{"compound": "δ-H2Ti", "space_group": "Fm-3m", "method": "SCAN", "lattice constant a [Å]": 4.391, "experimental value": "a = 4.43 Å (δ hydride, face-centered cubic, stoichiometry close to H2Ti)"}
{"compound": "Hg3Se4Tl2", "space_group": "C2/c", "method": "r2SCAN-L", "lattice constant a [Å]": 12.337, "lattice constant b [Å]": 7.014, "lattice constant c [Å]": 13.729, "cell angle β [degrees]": 115.39}
{"compound": "half-Heusler HfNiSn", "space_group": "F-43m", "method": "vdW-DF-cx", "lattice constant a [Å]": 6.044, "experimental value": "a = 6.076 Å (laboratory powder XRD)"}
{"compound": "Cl3Sc", "space_group": "R-3", "method": "DFT-LDA", "lattice constant a [Å]": 6.222, "lattice constant c [Å]": 17.026, "experimental value": "a = 6.384, c = 17.78 Å (BiI3 type)"}
{"compound": "B5BaKO9", "space_group": "P21/c", "method": "r2SCAN+D3", "lattice constant a [Å]": 6.673, "lattice constant b [Å]": 14.421, "lattice constant c [Å]": 8.390, "cell angle β [degrees]": 104.53}
{"compound": "Cs2PdSe8", "space_group": "I41/acd", "method": "DFT (PBEsol)", "lattice constant a [Å]": 14.868, "lattice constant c [Å]": 12.874}
{"compound": "3R-AgGaO2", "method": "r2SCAN+D4", "lattice constant a [Å]": 2.972, "lattice constant c [Å]": 18.586, "experimental value": "a = 2.989, c = 18.534 Å (3-layer polytype, powder)"}
{"compound": "Dy2S3", "space_group": "Pnma", "method": "LAK", "lattice constant a [Å]": 7.406, "lattice constant b [Å]": 3.903, "lattice constant c [Å]": 15.338, "experimental value": "a = 10.624, b = 3.866, c = 10.444 Å (X-ray diffraction, on the paper's own axes)"}
{"compound": "CsCl-type AlIr", "method": "DFT-LDA", "lattice constant a [Å]": 2.969, "experimental value": "a = 2.987 Å"}
{"compound": "cyclohexasulfur (S)", "method": "HSE06+D3", "lattice constant a [Å]": 10.610, "lattice constant c [Å]": 4.132, "experimental value": "a = 10.818, c = 4.28 Å"}
{"compound": "Ag5CsTe3", "space_group": "P42/mnm", "method": "r2SCAN-L", "lattice constant a [Å]": 14.850, "lattice constant c [Å]": 4.629, "experimental value": "a = 14.67, c = 4.6 Å"}
{"compound": "Ba2InSe5Sm", "space_group": "Cmc21", "method": "revTPSS", "lattice constant a [Å]": 4.317, "lattice constant b [Å]": 18.970, "lattice constant c [Å]": 13.314, "experimental value": "a = 4.287, b = 18.805, c = 13.25 Å (153 K, diffraction, on the paper's own axes)"}
{"compound": "SrCrO4", "space_group": "P21/c", "method": "r2SCAN0", "lattice constant a [Å]": 6.705, "lattice constant b [Å]": 7.352, "lattice constant c [Å]": 8.553, "cell angle β [degrees]": 126.55, "experimental value": "a = 7.065, b = 7.376, c = 6.741 Å (monazite-type, P21/n setting, powder XRD, on the paper's own axes)"}
{"compound": "yuanjiangite (AuSn)", "method": "vdW-DF2", "lattice constant a [Å]": 4.588, "lattice constant c [Å]": 6.039, "experimental value": "a = 4.31, c = 5.5 Å (NiAs type, composition may deviate from nominal)"}
{"compound": "lawrencite (FeCl2)", "space_group": "R-3m", "method": "HSEsol", "lattice constant a [Å]": 3.556, "lattice constant c [Å]": 18.757, "experimental value": "a = 3.6 Å"}
{"compound": "zircon-type O4PSc", "method": "HSE06 hybrid DFT", "lattice constant a [Å]": 6.601, "lattice constant c [Å]": 5.777, "experimental value": "a = 6.578, c = 5.796 Å (tetragonal)"}
{"compound": "CaP2Zn2", "space_group": "P-3m1", "method": "DFT (PBEsol)", "lattice constant a [Å]": 3.984, "lattice constant c [Å]": 6.719, "experimental value": "a = 4.038, c = 6.836 Å (trigonal P-3m1 Zintl phase, powder X-ray diffraction refinement)"}
{"compound": "nichromite (Cr2NiO4)", "method": "vdW-DF3-opt2", "lattice constant a [Å]": 8.250, "experimental value": "a = 8.32 Å (H1_1 (spinel type), diffraction)"}
{"compound": "zircon-type LuPO4", "space_group": "I41/amd", "method": "r2SCAN+D4", "lattice constant a [Å]": 6.776, "lattice constant c [Å]": 5.946, "experimental value": "a = 6.792, c = 5.954 Å (diffraction)"}
{"compound": "monoclinic double perovskite NbO6Sr2Y", "method": "r2SCAN+rVV10", "lattice constant a [Å]": 5.790, "lattice constant b [Å]": 5.869, "lattice constant c [Å]": 10.039, "cell angle β [degrees]": 125.02}
{"compound": "TbMnO3", "space_group": "Pnma", "method": "r2SCANh", "lattice constant a [Å]": 5.845, "lattice constant b [Å]": 7.350, "lattice constant c [Å]": 5.268, "experimental value": "a = 5.838 Å (295 K, neutron diffraction, on the paper's own axes)"}
{"compound": "hexagonal PtSn", "method": "optB88-vdW", "lattice constant a [Å]": 4.181, "lattice constant c [Å]": 5.526, "experimental value": "a = 4.1, c = 5.43 Å (NiAs type, composition may deviate from nominal)"}
{"compound": "hcp Hf", "space_group": "P63/mmc", "method": "r2SCAN0", "lattice constant a [Å]": 3.217, "lattice constant c [Å]": 5.067, "experimental value": "a = 3.2 Å (hexagonal)"}
{"compound": "Ba3MgTa2O9", "space_group": "P-3m1", "method": "r2SCAN meta-GGA", "lattice constant a [Å]": 5.781, "lattice constant c [Å]": 7.102, "experimental value": "a = 5.782, c = 7.067 Å (trigonal)"}
{"compound": "InLa4S9Sb", "space_group": "P41212", "method": "PBE+D3", "lattice constant a [Å]": 10.191, "lattice constant c [Å]": 28.165, "experimental value": "a = 10.273, c = 28.312 Å (293 K, diffraction)"}
{"compound": "Cr5Ge3", "space_group": "I4/mcm", "method": "DFT (PBE)", "lattice constant a [Å]": 9.378, "lattice constant c [Å]": 4.750, "experimental value": "a = 9.41, c = 4.78 Å (tetragonal)"}
{"compound": "rhombohedral Sb2Te3", "space_group": "R-3m", "method": "B3LYP", "remark": "it relaxed far from the starting structure", "lattice constant a [Å]": 4.386, "lattice constant c [Å]": 43.717, "experimental value": "a = 4.25, c = 30.4 Å (tellurantimony, tellurobismuthite type)"}
{"compound": "Al", "space_group": "Fm-3m", "method": "DFT (PBEsol)", "lattice constant a [Å]": 4.015, "experimental value": "a = 4.05 Å"}
{"compound": "GaPd2Zr", "space_group": "Fm-3m", "method": "r2SCAN0", "lattice constant a [Å]": 6.385, "experimental value": "a = 6.375 Å (polycrystal, powder XRD)"}
{"compound": "BaHgSe2", "space_group": "Pmc21", "method": "DFT (PBE)", "lattice constant a [Å]": 4.439, "lattice constant b [Å]": 15.126, "lattice constant c [Å]": 7.720, "experimental value": "a = 4.358, b = 14.881, c = 7.59 Å (153 K, diffraction, on the paper's own axes)"}
{"compound": "AsK3S11Ta2", "space_group": "Cc", "method": "DFT (PBEsol)", "lattice constant a [Å]": 14.277, "lattice constant b [Å]": 12.515, "lattice constant c [Å]": 9.361, "cell angle β [degrees]": 99.46}
{"compound": "BaSn2S5", "space_group": "Pccn", "method": "vdW-DF3-opt2", "lattice constant a [Å]": 6.701, "lattice constant b [Å]": 10.696, "lattice constant c [Å]": 11.234, "experimental value": "a = 6.674, b = 10.607, c = 11.394 Å (293 K, diffraction, on the paper's own axes)"}